First-principles data

DFT-PBE gives zinc blende gallium(III) arsenide [F-43m, cubic] a volume of 24.0 Å³/atom. In the lab, it shows a volume of 22.59 Å³/atom (diffraction).

DFT-PBE predicts that CuSbSe2 [R3m] (at 0.5 GPa) has a volume of 26.5 Å³/atom.

DFT-PBEsol gives MgIn2O4 (magnesium indium oxide) [I4/mmm, tetragonal] a volume of 11.5 Å³/atom.

SCAN gives rock salt beryllium selenide a volume of 14.8 Å³/atom.

SevenNet-l3i5 (machine-learned potential) gives CrMnS2 [P4/mmm] a volume of 16.2 Å³/atom.

SevenNet-l3i5 (machine-learned potential) gives FeNi3B3 [Cc, monoclinic] (-0.8% biaxial strain in the (001) plane) a volume of 8.5 Å³/atom.

DFT-PBEsol gives AlVC2 [P3m1] (-2% biaxial strain in the (0001) plane) a volume of 10.2 Å³/atom.

PET-OMAD-S+D3(BJ) (machine-learned potential) gives Ga3AlN4 [P3m1, trigonal] (-1.5% uniaxial strain along [0001]) a volume of 10.9 Å³/atom.

DFT-PBE predicts that Fe [I4/mmm] has a volume of 10.8 Å³/atom. In experiments on Fe (Im-3m), the volume is 11.78 Å³/atom (diffraction).

PBE+D4 gives CdZnS2 [P3m1, trigonal] a volume of 22.2 Å³/atom.

DFT (LDA) gives monoclinic zinc tungstate a volume of 10.6 Å³/atom. When it is measured, the volume is 11.03 Å³/atom (diffraction).

PET-OMat-S (machine-learned potential) predicts that SnSi2Ge3 [Cc, monoclinic] has a volume of 24.2 Å³/atom.

PET-OMat-S (machine-learned potential) gives Co2PtNiSi4 [Pm] (-0.5% biaxial strain in the (001) plane) a volume of 12.7 Å³/atom.

DFT-PBEsol predicts that Sr2IrO4 (distrontium iridium tetroxide) [I4/mmm, tetragonal] has a volume of 13.7 Å³/atom. In experiments on Sr2IrO4 (I41/acd), the volume is 13.89 Å³/atom (diffraction).

DFT-PBE predicts that PdNiSi [P-62m] has a volume of 12.8 Å³/atom.

MACE-MPA-0 (machine-learned potential) predicts that PdPt3Ge2Si2 [Pm, monoclinic] has a volume of 15.9 Å³/atom.

DFT-PBEsol predicts that W3MoO12 [I4mm] (+1.5% biaxial strain in the (100) plane) has a volume of 14.3 Å³/atom.

PET-MAD-S 1.6 (machine-learned potential) predicts that Na5LiF6 [C2/m, monoclinic] has a volume of 11.5 Å³/atom.

SevenNet-0 (machine-learned potential) gives WZrSi2 [Pmc21, orthorhombic] a volume of 16.1 Å³/atom.

MACE-MPA-0 (machine-learned potential) predicts that TiSbSe2Te2 [Pm, monoclinic] has a volume of 30.8 Å³/atom.

Buckingham (force field) predicts that rutile titania (at 7.5 GPa) has a volume of 9.8 Å³/atom. Measurements on TiO2 (P42/mnm) at ambient pressure find a volume of 10.38 Å³/atom (diffraction).

PET-MAD-S 1.6 (machine-learned potential) gives InGaAl2N4 [P3m1] a volume of 11.9 Å³/atom.

DFT-PBEsol gives hcp hafnium a volume of 21.7 Å³/atom. Experimentally, Hf (P63/mmc) has a volume of 22.35 Å³/atom (diffraction).

PET-OMat-S (machine-learned potential) predicts that HfNbN2 [C2/m] has a volume of 11.3 Å³/atom.